According to r²SCAN, TlNiGaF6 in P312 (remark: doubtful: two programs disagree under PBEsol) has a mean distance to the nearest neighbour of 2.017 Å.
At the HSE06 level, Cu6PbWS8 in F-43m shows a volume of 20.6 Å³/atom.
At the r2SCAN+D3(BJ) level, NiNO2F6 in Cmmm (lattice fixed to that of PtNO2F6) shows a spin polarisation near the Fermi level of -96.78 % and a largest spin moment on one atom of 0.288 μB.
According to r²SCAN, ordered Hf0.25Ti0.75Si0.5Ge0.5 in Pm (+1% uniaxial strain parallel to [001]) has a longest distance from Si to its first shell of neighbours of 2.796 Å and a mean transverse strain of -0.273 %.
At the LDA level, LaFe2Ga in P63/mmc shows a net moment of 0.40 μB/atom.
Experiment gives CaZrO3 (Pnma) a volume of 12.87 Å³/atom (diffraction). At the SOGGA level, orthorhombic CaZrO3 shows a volume of 12.7 Å³/atom.
According to LDA, Hf2MoCd in P4/mmm (on the lattice of Hf2MoIn) has a density of states within about 0.2 eV of the Fermi level of 0.750 states/eV per atom and a mean Fermi velocity of 3.879 10⁵ m/s.
At the r2SCAN+rVV10 level, ordered CrTeBr0.5I0.5 in Pmm2 (↑↓↑↓ spin stacking of (010) planes) shows a density of states within about 0.4 eV of the Fermi level of 0.211 states/eV per atom, a largest spin moment on one atom of 3.275 μB and an energy relative to the ferromagnetic start of 70.54 meV per Cr atom.
According to r2SCAN+D3(BJ), C4H9NO4Se in Pc (under 1.5 GPa pressure) has a lattice constant a of 6.790 Å, a lattice constant b of 4.774 Å, a lattice constant c of 11.86 Å, a density of 2.081 g/cm³, a mean distance to the nearest neighbour of 1.152 Å and a shortest distance from Se to its first shell of neighbours of 1.935 Å.
At the PBEsol level, U2N2Te in P-3m1 shows an elastic Debye temperature of 307.7 K.
At the HSE06 level, BeTiIrAl in F-43m shows a bulk modulus of 197 GPa.
At the HSE06 level, Hf3ScBi2 in P-4m2 shows a density of states within about 0.2 eV of the Fermi level of 0.545 states/eV per atom.
According to rVV10, C24H20ClNO2Se2 in P-1 (remark: without LO-TO splitting) has a top optical phonon of 3122 cm-1.
At the MACE-MPA-0 (machine-learned potential) level, W6SnPb in Pm-3 (remark: without LO-TO splitting) shows a top optical phonon of 174 cm-1.
According to r²SCAN, Mg2V2O7 in P-1 (remark: doubtful) has a mean electron mass of 6.30 m_e.
At the PET-OMat-S (machine-learned potential) level, FeAu5 in Cmmm (remark: not the ground state; without LO-TO splitting) shows a top optical phonon of 150 cm-1.
According to PET-OMat-S (machine-learned potential), CoIn2TiO6 in R3 (+2.25% biaxial strain parallel to (0001), zero out-of-plane strain) has an energy relative to the unstrained cell of 13.44 meV/atom and a mean in-plane stress, positive in tension of 7.428 GPa.
In the lab, SiS2 (I-42d) shows a volume of 21.34 Å³/atom (diffraction). At the MACE-MPA-0+D3(BJ) (machine-learned potential) level, CdI2-type SiS2 in P-3m1 shows a volume of 18.1 Å³/atom.
Experimentally, NaAlW2O8 (orthorhombic) has a refractive index of 1.702 (at 589 nm, greatest principal value). At the PBEsol level, NaAlW2O8 in P-3m1 shows a lowest optical phonon at the zone centre (negative if imaginary) of 47.93 cm⁻¹, a mean electronic relative permittivity of 3.161, an onset of strong absorption (10 per μm) of 4.733 eV, a reflectance at 589 nm of 11.90 %, a refractive index at 589 nm of 2.054 and an extinction coefficient at 589 nm of 0.000.
At the HSE06 level, CrCoPt2 in P4/mmm (+4.5% biaxial strain in the (001) plane) (remark: doubtful: the cells may be in different spin or electronic states, so their differences needn't come from the stated change) shows a density of states within about 0.2 eV of the Fermi level of 0.639 states/eV per atom, a spin polarisation near the Fermi level of 10.66 %, a largest spin moment on one atom of 3.578 μB, an energy relative to the unstrained cell of 92.15 meV/atom and a mean in-plane stress, positive in tension of 5.953 GPa.
According to r²SCAN, Mn2GeCl6 in C2/m has a hole mass (harmonic mean over directions) of 1.715 m_e and a largest spin moment on one atom of 4.525 μB.
At the PBEsol level, ZnTa2O6 in P42/mnm (+0.5% biaxial strain in the (100) plane) shows a median energy of the optical transitions of 6.229 eV, an energy relative to the unstrained cell of 0.415 meV/atom and a mean in-plane stress, positive in tension of 1.322 GPa.
At the LDA level, ordered GeS0.5Se0.5 in Pmn21 ((010)-plane biaxial strain: -0.8%) (remark: doubtful: it relaxed to a cell whose proportions differ from the given one's by over 8%) shows a mean electron mass of 0.20 m_e.
According to PBEsol, ordered Sn0.25Ge0.75S0.25Te0.25Se0.5 in Aem2 (remark: doubtful: the cells may differ in a second way, such as a distortion that only some of them made, so their differences needn't come from the stated change) has a computed band gap of 0.00 eV.
At the PBEsol level, Ni2Cu7 in Immm shows an energy of formation of 0.01 eV/atom.
Measurements on unstrained Ti2Sn (P63/mmc) find a volume of 17.81 Å³/atom (diffraction). According to PET-OMat-S (machine-learned potential), Ti2Sn in P63/mmc ((10-10)-plane biaxial strain: +1.2%) has a volume of 18.7 Å³/atom.
At the MACE-MPA-0 (machine-learned potential) level, Zn6MnO8 in Fm-3m shows a lowest optical phonon at the zone centre (negative if imaginary) of 73.38 cm⁻¹.
At the PBEsol level, Fe3Pb in P63/mmc shows a density of states within about 0.2 eV of the Fermi level of 0.583 states/eV per atom, a spin polarisation near the Fermi level of 16.50 % and a largest spin moment on one atom of 2.368 μB.
At the LDA level, TiAlMo5 in Fmm2 (under 6 GPa pressure) shows a density of states within about 0.2 eV of the Fermi level of 0.700 states/eV per atom.
When FeRh (Pm-3m) is measured, the volume is 13.41 Å³/atom (diffraction). At the PBEsol level, B2 FeRh in Pm-3m shows a volume of 13.0 Å³/atom.
At the TASK level, LiTiRhGe in F-43m shows a computed band gap of 1.40 eV.
At the r²SCAN level, Ge3Si6C in R3m ((0001)-plane biaxial strain: +1%) shows a strain normal to the (0001) plane of -0.356 %.